Simulation summary

Calculations on wurtzite carborundum (+1.6% strain along the [11̄00] axis, no transverse cell relaxation) with PBEsol+D3(BJ) yield a theoretical direct gap E_g,dir of 3.745 eV. Experiment gives unstrained SiC (3C, F-43m) a smallest direct gap of 5.8 eV (X5v-X1c critical point transition, assigned with band calculation, reflectivity). With HSE06 hybrid DFT, we obtain for ordered Ge₀.₁₂₅Si₀.₈₇₅ in #121 (+3% equibiaxial strain in (001), other strain components zero) a theoretical direct gap E_g,dir of 1.079 eV. Calculations on ordered MgPb₂S₂.₅Se₀.₅ in #25 with BEEF-vdW yield a theoretical direct gap E_g,dir of 1.126 eV. Calculations on ordered InP₀.₆Sb₀.₄ in #119 with SCAN (remark: doubtful: the gap is so narrow that the bands may be crossed or inverted) yield a theoretical direct gap E_g,dir of 0.049 eV. With mTASK, we obtain for PbGa₂Br₆ in #146 a theoretical direct gap E_g,dir of 4.140 eV. Calculations on ordered CaSe₀.₈Te₀.₂ in #87 (-3% (001) biaxial strain) with MN15-L yield a theoretical direct gap E_g,dir of 2.759 eV. With HSE06 hybrid DFT, we obtain for Al₂InPAs₂ in #119 (P = 1 GPa) a theoretical direct gap E_g,dir of 2.073 eV. With DFT-LDA, we obtain for NbAgK₂O₄ in #82 a theoretical direct gap E_g,dir of 2.678 eV. With rSCAN, we obtain for NaRhSe2 in R3m a theoretical direct gap E_g,dir of 1.107 eV. Calculations on trigonal caesium antimony chloride in #164 with DD-r2SCANH yield a theoretical direct gap E_g,dir of 4.215 eV. As measured, Cs3Sb2Cl9 (orthorhombic beta phase, Pnma) has an optical gap of 2.98 eV (UV-vis diffuse reflectance). Calculations on ordered In₀.₂₅Ga₀.₇₅P₀.₇₅As₀.₂₅ in #160 (-1.5% (0001) biaxial strain) with GW (G0W0 from HSE06) yield a theoretical direct gap E_g,dir of 1.471 eV. Calculations on CaMgBiCl in R-3m with r2SCAN+D3(BJ) yield a theoretical direct gap E_g,dir of 1.986 eV. Calculations on SnCdLi₂Br₆ in #146 with HSE06 hybrid DFT yield a theoretical direct gap E_g,dir of 3.484 eV. With GAM, we obtain for RhYH₆ in #166 a theoretical direct gap E_g,dir of 1.782 eV. With HSE06 hybrid DFT, we obtain for ScGaAl2N4 in P3m1 (at 3 GPa) a theoretical direct gap E_g,dir of 4.396 eV. With HSE06 hybrid DFT, we obtain for diamond-cubic Ge in Fd-3m (at 1 GPa) a theoretical direct gap E_g,dir of 0.914 eV. Calculations on lithium selenogallate in #122 with HSE06 hybrid DFT yield a theoretical direct gap E_g,dir of 3.184 eV. When it is measured, the band gap is 3.3 eV (powder, diffuse reflectance). With vdW-DF2, we obtain for lithium fluorosilicate in #162 a theoretical direct gap E_g,dir of 8.057 eV. Calculations on CaCdH2O2F2 in Pm with HSE06 hybrid DFT yield a theoretical direct gap E_g,dir of 5.057 eV. Calculations on Sc₂SrS₄ in #97 with AM05 yield a theoretical direct gap E_g,dir of 1.702 eV. Calculations on GaAlCaPo₄ in #23 with HSE06 hybrid DFT yield a theoretical direct gap E_g,dir of 1.073 eV. Calculations on RbSrCO3F in P-6m2 (+2% biaxial strain in the (10-10) plane, other dimensions held) with DFT (PBEsol) yield a theoretical direct gap E_g,dir of 4.113 eV. Calculations on ditin trioxide in #12 (-1% (001) biaxial strain) with HSE06+D3(BJ) yield a theoretical direct gap E_g,dir of 2.413 eV, an energy relative to the unstrained structure of 1.355 meV/atom and an average of the two in-plane principal stresses (tension taken as positive) of -1.491 GPa. Calculations on B1 magnesium selenide (P = 3 GPa) with WC yield a theoretical direct gap E_g,dir of 2.790 eV. Measurements on MgSe (zinc blende, F-43m) at ambient pressure find a band gap of 4.05 eV (300 K). With PBEsol0, we obtain for CuKTe in #194 a theoretical direct gap E_g,dir of 2.069 eV. With DFT (PBEsol), we obtain for BiGa₂Co₄Nb₄Sb in #82 a theoretical direct gap E_g,dir of 0.829 eV. Calculations on ordered BaSe₀.₅Te₀.₅ in #123 with LAK yield a theoretical direct gap E_g,dir of 2.247 eV. Calculations on AgNCO in #11 (-3% [100] uniaxial strain) with r2SCANh yield a theoretical direct gap E_g,dir of 4.341 eV. Calculations on MgZnSSe in R3m (-1.5% biaxial strain in the (10-10) plane) with DFT-LDA yield a theoretical direct gap E_g,dir of 1.460 eV. Calculations on In₂LaRbBr₆ in #146 with evGW@r2SCAN yield a theoretical direct gap E_g,dir of 6.002 eV. Calculations on Ca₃S₂Se in #71 with HSE06 hybrid DFT yield a theoretical direct gap E_g,dir of 3.782 eV and a harmonic average of the effective mass of holes over crystal directions of 0.498 m_0. With TASK, we obtain for PdCaF₆ in #225 (+3% equibiaxial strain in (111), other strain components zero) a theoretical direct gap E_g,dir of 2.536 eV.